## orthorhombic F2 Mn1 O2 Zn1 [No. 65]
r2SCAN results
remark: doubtful: it includes the strain energy of another functional's geometry
E_f: -2.0 eV/atom

## orthorhombic Co1 O4 Re1 [No. 65]
LAK results
remark: doubtful: it includes the strain energy of another functional's geometry
E_f: -1.6 eV/atom

## trigonal Cl6 Cs1 Ir1 Mg1 [No. 149]
HSE06 results
remark: doubtful
directionally averaged hole effective mass (harmonic mean): 3.183 m_0

## tetragonal Al3 Pd1 Sr1 [No. 107]
OFR2 results
calculated energy gap: 0.0 eV

## cubic Al1 Cu2 Ti1 [No. 225], biaxially strained by +2.4% in the (111) plane
PBEsol results
near-Fermi-level density of states (DOS, window half-width ≈ 0.2 eV): 0.444 states/eV per atom
Fermi-surface average of vF: 4.786 10⁵ m/s
strain-induced change in total energy: 14.20 meV atom⁻¹
⟨σ∥⟩ (tension positive): 7.290 GPa

## trigonal Cd1 Hg1 Te3 Zn1 [No. 156]
PBEsol results
second-order elastic constant C44: 14.19 GPa
Poisson's ratio νH in the Hill approximation: 0.336
polycrystalline longitudinal elastic wave velocity vl: 3.155 km s⁻¹
polycrystalline transverse sound velocity: 1.567 km s⁻¹
Debye characteristic temperature from elastic data: 164.6 K

## SrCuSF [P4/nmm]
r2SCAN results
volume per atom: 17 Å³/atom
measured: volume 16.94 Å³/atom (diffraction)

## AlB2-type VB2, biaxially strained by -0.8% in the (0001) plane
LDA results
lowest optical-branch frequency at the BZ center (negative for an imaginary mode): 502.1 cm-1

## orthorhombic Co2 Mn1 Zn3 [No. 65]
MACE-MPA-0 (machine-learned potential) results
compression modulus: 130 GPa

## orthorhombic Al3 Cu12 Ti1 [No. 42], +1% strain applied along the [100] axis
r2SCAN results
volume per atom: 12 Å³/atom

## rhombohedral Cr3 Mn1 Se8 [No. 166], biaxially strained by -4.5% in the (0001) plane
r2SCAN-L results
total magnetic moment per atom: 0.8 μB per atom

## C2Si3 [Imma]
PBEsol results
volume per atom: 12 Å³/atom

## monoclinic Mo1 Pd4 Ti1 [No. 12]
MACE-MPA-0 (machine-learned potential) results
remark: without LO-TO splitting
highest-frequency Γ mode without LO–TO splitting: 191 cm-1

## Ti2Cu3 [I4/mmm], +1.5% shear strain between [001] and [100]
HSE06 results
remark: doubtful
strain-induced change in total energy: 0.737 meV atom⁻¹
τ_shear: 1.106 GPa

## monoclinic Cd4 S3 Te3 Zn2 [No. 8], biaxially strained by +1% in the (001) plane
PET-OMat-S (machine-learned potential) results
strain-induced change in total energy: 1.527 meV atom⁻¹
⟨σ∥⟩ (tension positive): 0.828 GPa

## BaCa3Pd6Cu2 [R3m]
r2SCAN+rVV10 results
volume per atom: 19 Å³/atom